{"formula": "monoclinic FrAgF5", "sg": "C2/m", "case": "ε_biax = +2% in the (010) plane, all other strains zero", "xc": "PBEsol", "lowest ω_opt(Γ) (< 0 if imaginary) [cm-1]": 27.51}
{"formula": "SiSe2", "sg": "P6322", "xc": "r2SCAN+D3(BJ)-ATM", "lowest ω_opt(Γ) (< 0 if imaginary) [cm-1]": -133.7}
{"formula": "triclinic Si2Sb2Te5Se", "sg": "P1", "xc": "optPBE-vdW", "V/N [Å³/atom]": 33}
{"formula": "orthorhombic IF3", "sg": "Cmc21", "xc": "r2SCAN+D3(BJ)", "remark": "doubtful", "V/N [Å³/atom]": 17}
{"formula": "monoclinic Ca2HfZrSbP3", "sg": "Pm", "case": "ε_biax = +1% in the (001) plane, all other strains zero", "xc": "PBEsol", "remark": "without LO-TO splitting", "top zone-centre optical mode [cm-1]": 309}
{"formula": "rutile GeO2", "sg": "P42/mnm", "case": "+1.5% shear strain between [001] and [110]", "xc": "SOGGA11", "static dielectric constant κ": 15, "experiment": "unstrained GeO2 (P42/mnm): static permittivity = 14.5 (single crystal, in the basal plane, infrared reflectance)"}
{"formula": "rhombohedral Sr3V2O8", "sg": "R-3m", "case": "under biaxial strain of -3% in the (10-10) plane", "xc": "r2SCAN-L", "calculated VBM–CBM gap [eV]": 3.7, "experiment": "unstrained Sr3V2O8 (rhombohedral, R-3m): optical gap = 3.85 eV (fundamental absorption boundary, optical absorption)"}
{"formula": "monoclinic Ru2Ti2CN", "sg": "Pm", "xc": "OFR2", "remark": "doubtful: it includes the strain energy of another functional's geometry", "enthalpy of formation [eV per atom]": -0.6}
{"formula": "hexagonal AlHfZn4", "sg": "P6/mmm", "xc": "r2SCAN", "enthalpy of formation [eV per atom]": -0.2}
{"formula": "orthorhombic BaZn2AlGe", "sg": "Fmm2", "xc": "HISS", "V/N [Å³/atom]": 22}
{"formula": "hexagonal MoCu2", "sg": "P6/mmm", "xc": "LDA", "remark": "without LO-TO splitting", "top zone-centre optical mode [cm-1]": 264}
{"formula": "monoclinic HfZrPt2S6Se2", "sg": "Cm", "xc": "PET-OMAD-S+D3(BJ) (machine-learned potential)", "V/N [Å³/atom]": 19}